r2SCAN run on TiCoSn (space group F-43m) finished: D_calc = 7.17 g cm⁻³, energy relative to competing phases = 90 meV atom⁻¹, cohesion energy = 4.50 eV per atom, density of states at the Fermi energy = 1.42 per eV per atom
r2SCAN run on Ba-Ga compound BaGa4 (space group #139) finished: D_calc = 6.18 g cm⁻³, energy relative to competing phases = -121 meV atom⁻¹, cohesion energy = 3.19 eV per atom, density of states at the Fermi energy = 0.25 per eV per atom
r2SCAN run on Na2GeTeO6 (space group #146) finished: heat of formation = -1.68 eV per atom
r2SCAN+U run on Mn2VOF5 (space group P1) finished: max. atomic moment = 4.23 μB, saturation magnetization = 0.00 T, energetic preference for ferromagnetism over the lowest-lying alternative ordering = -6 meV per magnetic atom
r2SCAN+rVV10 run on S2Cl2 (space group #43) finished: crystal lattice energy = 48.4 kJ mol⁻¹
HSE06 run on BaSrSiO4 (space group Cmc21) finished: theoretical lowest direct bandgap = 5.85 eV
r2SCAN run on Cu2HgGeS4 (space group Pc) finished: magnetization M = 0.00 Bohr magnetons per atom
r2SCAN run on potassium zirconium gallium telluride (KZr2Ga2Te2) (space group #139) finished: magnetization M = 0.00 Bohr magnetons per atom
HSEsol run on K2MgSiS4 (space group #5) finished: magnetization M = 0.00 Bohr magnetons per atom
PBE run on chalcopyrite CuFeS2 finished: volume = 18.0 Å^3/atom; vs experiment: volume = 18.22 Å³/atom (diffraction)
PBE run on TlAsF6 (space group #166) finished: heat of formation = -2.14 eV per atom
r2SCAN with spin-orbit coupling run on BaB4O7 (space group #5) finished: Eg (r2SCAN+SOC) = 7.34 eV
PBEsol run on scandium titanium iridium boride (Sc2TiIr5B2) (space group #127) finished: D_calc = 13.88 g cm⁻³, density of states at the Fermi energy = 0.24 per eV per atom
r2SCAN run on zinc manganese iron sulfide (ZnMnFe2S4) (space group #121) finished: volume = 19.8 Å^3/atom
HSE06 run on potassium lanthanum hafnium sulfide (KLaHf2S6) (space group #12) finished: theoretical energy gap = 2.94 eV
BEEF-vdW run on titanium tungsten carbide (TiWC2) (space group #194), compare: mixture finished: formation energy calculated with the BEEF-vdW functional = -0.489 eV per atom, BEEF-vdW ensemble standard deviation of the formation energy = 0.176 eV per atom, spread of ΔE = E − E(competing-phase mixture) = 16 meV atom⁻¹, fraction of the ensemble in which it is lower in energy than the mixture of competing phases = 66 %
r2SCAN+rVV10 run on cesium gold oxide (Cs4Au2O) (space group #139) finished: magnetization M = 0.00 Bohr magnetons per atom
r2SCAN+U run on strontium yttrium manganese oxide (Sr5Y2Mn2O10) (space group #166) finished: D_calc = 5.06 g cm⁻³
r2SCAN run on Ba2BeAs2 (space group Pnnm) finished: magnetization M = 0.00 Bohr magnetons per atom
r2SCAN+rVV10 run on nickel platinum tantalum telluride (NiPtTaTe2) (space group #62) finished: D_calc = 10.93 g cm⁻³, energy relative to competing phases = 75 meV atom⁻¹, cohesion energy = 5.31 eV per atom, density of states at the Fermi energy = 0.54 per eV per atom
PBE run on neodymium aluminum oxide (NdAlO3) (space group #167) finished: shear modulus G = 117 GPa, Young's modulus of elasticity = 290 GPa
r2SCAN run on NaBeAs (space group P-6m2) finished: volume = 19.0 Å^3/atom; vs experiment: NaBeAs (P63/mmc): volume = 18.85 Å³/atom (diffraction)
r2SCAN run on LuHf2O4(AsO4) (space group #121) finished: volume = 11.3 Å^3/atom
PBE run on NiMn2O6 (space group P-31m) finished: volume = 12.9 Å^3/atom